Task: estimate the HSE06 result for Hf4NbMoC6 (Amm2).
Answer: average volume per atom 11.7 Å³/atom

Q: What does r2SCAN+D3(BJ) give for Sb5As3Se12 (Pm)?
A: The average volume per atom is 26.7 Å³/atom.

Task: estimate the r2SCAN+SOC result for Au2SbTe (R-3m).
Answer: average volume per atom 23.5 Å³/atom

Q: What does SevenNet-0 (machine-learned potential) give for BaSrGe4Sb4 (P2/m)?
A: The average volume per atom is 30.6 Å³/atom.

Q: What does r²SCAN give for SrO2 (Cmcm)?
A: The average volume per atom is 17.4 Å³/atom.
Experiment gives SrO2 (I4/mmm) a volume of 13.76 Å³/atom (diffraction).

Task: estimate the r²SCAN result for AlGa3Si2O10 (Cm).
Answer: average volume per atom 9.8 Å³/atom

Task: estimate the PET-OMat-S (machine-learned potential) result for Ti4TaCo5 (P4/mmm).
Answer: average volume per atom 13.4 Å³/atom

Task: estimate the PET-MAD-S 1.6+D3(BJ) (machine-learned potential) result for ZnSnF6 (R-3).
Answer: average volume per atom 12.8 Å³/atom
Experimentally, it has a volume of 13.55 Å³/atom (diffraction).

Task: estimate the PET-OMat-S (machine-learned potential) result for Cu2CdGeSSe3 (Cm).
Answer: average volume per atom 22.9 Å³/atom

Q: What does PET-OMAD-S (machine-learned potential) give for Rb2CaSn (Cmcm)?
A: The average volume per atom is 48.6 Å³/atom.

Q: What does HSE06 give for MgYScPd3 (I4/mmm)?
A: The average volume per atom is 18.6 Å³/atom.

Task: estimate the GGA-PBEsol result for TaRuSi (Pnma).
Answer: average volume per atom 14.4 Å³/atom

Task: estimate the GGA-PBEsol result for Fe2Pt2Pd5 (C2/m).
Answer: average volume per atom 14.1 Å³/atom

Q: What does GGA-PBEsol give for Y3Cu4Ge4 (Immm)?
A: The average volume per atom is 17.1 Å³/atom.

Task: estimate the r²SCAN result for SnSiO4 (Cc).
Answer: average volume per atom 16.3 Å³/atom

Q: What does GGA-PBEsol give for YErNi6Si4 (P6/mmm) (remark: not the ground state)?
A: The average volume per atom is 13.5 Å³/atom.

Q: What does optPBE-vdW give for La2BiTe (I4_1/amd)?
A: The average volume per atom is 35.9 Å³/atom.

Task: estimate the GGA-PBEsol result for CdSnAsSb (Cm).
Answer: average volume per atom 30.9 Å³/atom

Q: What does GGA-PBEsol give for FeZn2 (I4/mmm)?
A: The average volume per atom is 12.7 Å³/atom.

Task: estimate the r²SCAN result for HoRu2Si2 (I4/mmm).
Answer: average volume per atom 16.4 Å³/atom
In experiments on it, the volume is 16.37 Å³/atom (diffraction).

Task: estimate the GGA-PBEsol result for YSeF (P63/mmc).
Answer: average volume per atom 20.9 Å³/atom
Experiment gives YSeF (Pnma) a volume of 21.28 Å³/atom (diffraction).

Task: estimate the r²SCAN result for Ti2NbPd (P4/mmm).
Answer: average volume per atom 16.4 Å³/atom

Q: What does MACE-MPA-0 (machine-learned potential) give for V2Pt3Pd (Cmmm)?
A: The average volume per atom is 14.7 Å³/atom.

Task: estimate the r²SCAN result for ZnAs2 (P21/c).
Answer: average volume per atom 23.3 Å³/atom
In experiments on ZnAs2 (P21/c), the volume is 23.29 Å³/atom (diffraction).

Task: estimate the r2SCAN+D3(BJ) result for HfZrTi2S8 (P-1).
Answer: average volume per atom 20.8 Å³/atom

Q: What does GGA-PBEsol give for Ba2Bi2O5 (Pnma)?
A: The average volume per atom is 20.9 Å³/atom.

Q: What does GGA-PBEsol give for HgZn4STe4 (Imm2)?
A: The average volume per atom is 27.2 Å³/atom.

Task: estimate the PET-OMat-S (machine-learned potential) result for orthorhombic LuFeO3 (Pnma).
Answer: average volume per atom 11.2 Å³/atom
Experiment gives it a volume of 10.94 Å³/atom (diffraction).

Q: What does HSE06+D3 give for Sn2SiGeS4Se4 (P-1)?
A: The average volume per atom is 23.3 Å³/atom.

Task: estimate the GGA-PBEsol result for Sc2Pt2In (P4/mbm).
Answer: average volume per atom 18.6 Å³/atom

Task: estimate the r²SCAN result for Sr6NiPt (P312).
Answer: average volume per atom 41.8 Å³/atom

Q: What does PET-OMat-S (machine-learned potential) give for MgHg4S3Se2 (F222)?
A: The average volume per atom is 27.7 Å³/atom.